Simulation summary

[PBE] ScZnAlO4 in R3m (remark: doubtful): mh* (harmonic average over directions) = 1.826 mₑ
[PBE] SrZnO2 in Pnma: B0 = 90 GPa
[PBE] rhombohedral ordered Mg0.5Zn0.5O in R-3m, No. 166: mh* (harmonic average over directions) = 1.103 mₑ
[TPSS] rhombohedral ordered Zr0.8Ti0.2N in R-3m, No. 166: density of states within about 0.2 eV of the Fermi energy = 0.343 states/eV per atom
[PBE+D3(BJ)] MoVS4 in P-6m2, -1.2% biaxial strain in the (0001) plane: calculated energy band gap = 0.00 eV
[PBE] ordered Hf0.75Zr0.25Se2, free-standing 2D crystal: electron affinity χ = 5.02 eV
[LDA] Cr2PBr2I in Pmm2, +1.5% shear strain between [100] and [001]: total magnetic moment per atom = 1.00 μB per atom
[PBEsol] trigonal ordered Cd0.875Zn0.125Se in P3m1, No. 156, +1.2% shear strain between [11-20] and [0001]: CBM effective mass = 0.06 mₑ
[HSE06@PBE] rhombohedral ordered Ge0.25Si0.75 in R3m, No. 160, -0.75% biaxial strain in the (0001) plane: calculated Eg^dir = 1.912 eV
[PBE] tetragonal SnZnTe2 in I4/mcm, No. 140: cell volume per atom = 28.7 Å³ per atom
[SevenNet-l3i5 (machine-learned potential)] rhombohedral In2GaAlO6 in R3, No. 146: softest optical mode frequency at q = 0 (negative if unstable) = 135.0 cm⁻¹
[r2SCAN] tetragonal GaAl2Sb3 in I-4m2, No. 119: calculated Eg^dir = 1.062 eV
[PET-OMat-S+D3(BJ) (machine-learned potential)] cubic InAs in Pa-3, No. 205: B0 = 54 GPa [experiment: InAs (zincblende, F-43m): bulk modulus = 60 GPa]
[HSE06@PBE] orthorhombic InGa2AlP4 in Amm2, No. 38, -3% biaxial strain in the (100) plane: calculated energy band gap = 1.66 eV
[PBEsol] orthorhombic LaLuAl2O6 in Imm2, No. 44, -0.5% biaxial strain in the (100) plane: length of lattice vector a = 5.297 Å, unit-cell edge length b = 7.417 Å, lattice parameter c = 5.261 Å, density = 7.452 g/cm^3, avg. NN distance rNN = 1.968 Å, shortest La nearest-neighbour distance = 2.315 Å
[PBEsol] TiSiO4 in P63mc: CBM effective mass = 2.82 mₑ
[PBEsol] trigonal ordered Ge0.5Si0.5O2 in P321, No. 150, -1% uniaxial strain along [0001]: cell volume per atom = 16.8 Å³ per atom
[PBEsol] monoclinic Au2In3 in C2/m, No. 12: softest optical mode frequency at q = 0 (negative if unstable) = 43.55 cm⁻¹
[PBEsol] cubic CdTe2 in Pa-3, No. 205: heat of formation = -0.18 eV/atom
[PBE] rhombohedral ordered CuS0.8Se0.2 in R3m, No. 160: density of states within about 0.2 eV of the Fermi energy = 0.780 states/eV per atom
[PBEsol] cubic Hf2Ga6C in Fm-3m, No. 225 (remark: doubtful): avg. NN distance rNN = 2.322 Å
[PBE+D3(BJ)] trigonal PbSiP2 in P3m1, No. 156, -1.6% biaxial strain in the (0001) plane: calculated energy band gap = 0.00 eV
[PET-OMat-S (machine-learned potential)] cubic VCoSi in F-43m, No. 216, +2% biaxial strain in the (001) plane: cell volume per atom = 13.6 Å³ per atom [experiment: unstrained VCoSi (Pnma): volume = 12.23 Å³/atom (293 K, diffraction)]
[vdW-DF2] tetragonal TiNiCu in I4mm, No. 107, -1% uniaxial strain along [110]: density of states within about 0.2 eV of the Fermi energy = 0.535 states/eV per atom, average Fermi velocity = 3.321 10⁵ m/s, strain energy = 0.854 meV/atom, applied uniaxial stress (σ > 0 for tension) = -1.955 GPa